Computed values

| compound | space group | case | theory | remark | result | experiment |
|---|---|---|---|---|---|---|
| Cs2AgInCl6 double perovskite | Fm-3m | - | mBJ | - | electron effective mass m* 0.40 mₑ | - |
| CuAu-ordered GaAlN2 | - | (001) in-plane biaxial strain of +2%, no out-of-plane cell relaxation | PBE | - | lowest optical phonon frequency at Γ (imaginary shown as negative) 249.8 cm-1 | - |
| Bi4FeAl7O18 | P2 | - | r2SCAN | - | maximum site-projected spin moment 4.140 Bohr magnetons | - |
| magnesium titanate | P4mm | at a pressure of 15 GPa | LDA | - | V/N 10.3 Å³ per atom | MgTiO3 (R-3) at ambient pressure: volume = 10.26 Å³/atom (diffraction) |
| NbAlC2 | P3m1 | - | r2SCAN | - | density of states within about 0.2 eV of the Fermi energy 0.136 states/eV per atom | - |
| Fe2Co3Ni | Cm | - | EAM (force field) | without LO-TO splitting | highest Γ-point phonon frequency 320 cm-1 | - |
| Bi3SbTe6 | - | 2D slab, +3.2% in-plane biaxial strain | r2SCAN | doubtful | CBM depth below vacuum 4.82 eV | - |
| CdHgZn2Se4 | P3m1 | under biaxial strain of +3% in the (0001) plane | PBEsol | - | lattice constant a 4.259 Å; c-axis length 13.43 Å; calculated density 5.978 g/cm3; average nearest-neighbor distance ⟨dNN⟩ 2.533 Å; shortest center-to-vertex distance in the Cd coordination polyhedron 2.625 Å; longest Cd–X distance (X = first-shell neighbor) 2.634 Å | - |
| rutile vanadium dioxide | P42/mnm | -1.2% [001] uniaxial strain | PBE | - | density of states within about 0.2 eV of the Fermi energy 0.455 states/eV per atom; spin polarisation of the electronic states near the Fermi level 93.49 %; maximum site-projected spin moment 1.167 Bohr magnetons | - |
| MgCdSe2 | P63mc | - | PET-OMat-S (machine-learned potential) | - | V/N 28.4 Å³ per atom | - |
| calcite-type iron borate | - | - | LDA | not the ground state | net spin moment 0.76 μ_B/atom | - |
| hexagonal close-packed lanthanum | - | +1.2% [11-20] uniaxial strain | BLYP | - | density of states within about 0.2 eV of the Fermi energy 2.280 states/eV per atom; mean Fermi speed 2.934 10⁵ m/s; energy relative to the unstrained structure 0.645 meV per atom; tension-positive uniaxial stress 0.388 GPa | - |
| WSnC2 | P3m1 | - | PBE | - | density of states within about 0.4 eV of the Fermi energy 0.418 states/eV per atom | - |
| SnBiSbS4 | I-4m2 | - | PBE | - | lattice constant a 5.669 Å; c-axis length 11.28 Å; calculated density 5.294 g/cm3; average nearest-neighbor distance ⟨dNN⟩ 2.778 Å; shortest center-to-vertex distance in the S coordination polyhedron 2.724 Å; longest S–X distance (X = first-shell neighbor) 2.914 Å | - |
| MgGaAlO4 | Imma | (001) in-plane biaxial strain of +3%, no out-of-plane cell relaxation | HSE06@PBE | - | theoretical bandgap energy 5.09 eV | - |
| ZrWVC3 | P3m1 | - | PBEsol | - | E_form -0.42 eV/atom | - |
| BiSbSe3 | Cc | - | revPBE | - | electron effective mass m* 0.25 mₑ | - |
| cadmium sulfate | I-4 | - | PBEsol | - | electron effective mass m* 0.66 mₑ | - |
| ZrSi5C6 | P3m1 | - | GFN1-xTB (tight binding) | without LO-TO splitting | highest Γ-point phonon frequency 831 cm-1 | - |
| PbO | Pmn21 | +0.8% biaxial strain in the (010) plane | LDA | - | theoretical bandgap energy 1.65 eV | unstrained PbO (phase not stated): band gap = 2.8 eV |
| W3MoGe2Si6 | C2/m | - | PBE | - | V/N 14.1 Å³ per atom | - |
| TiWO4 | I-4m2 | - | PBEsol | - | B0 197 GPa | - |
| InGa4As5 | R3m | - | PBE | - | E_form -0.31 eV/atom | - |
| AgCu3Ni2Sn2 | R3m | - | MACE-MPA-0 (machine-learned potential) | - | V/N 14.8 Å³ per atom | - |
| CuPt-ordered Ga2PAs | R3m | +0.5% uniaxial strain along [11-20] | MACE-MPA-0+D3(BJ) (machine-learned potential) | - | V/N 21.6 Å³ per atom | - |
| cubic perovskite strontium hafnate | - | at a pressure of 4 GPa | PET-MAD-S 1.6 (machine-learned potential) | - | V/N 13.6 Å³ per atom | - |
| HfMoP2 | Imm2 | - | SCAN | - | density of states within about 0.2 eV of the Fermi energy 0.166 states/eV per atom; mean Fermi speed 3.120 10⁵ m/s | - |
| alumina | R3m | - | PBE | - | calculated density 3.657 g/cm3; average nearest-neighbor distance ⟨dNN⟩ 1.880 Å; lattice constant a 3.030 Å; c-axis length 17.46 Å; d_min(Al–any atom) 1.750 Å | Al2O3 (phase not stated): density = 3.97 g/cm³ (fibre) |
| aluminum iodide | - | 2D slab, +2% in-plane biaxial strain | HSE06 | - | theoretical bandgap energy 3.45 eV | - |
| β-germanium tetrabromide | - | under biaxial strain of +1.5% in the (001) plane | CHGNet 0.3.0+D3(BJ) (machine-learned potential) | - | energy relative to the unstrained structure 0.472 meV per atom; mean biaxial stress (tension positive) 0.157 GPa | - |
| zirconium germanate | Cmmm | - | HSE06@PBE | - | theoretical bandgap energy 3.09 eV | - |
| Ti2S3Se | Cm | - | LDA | - | V/N 18.4 Å³ per atom | - |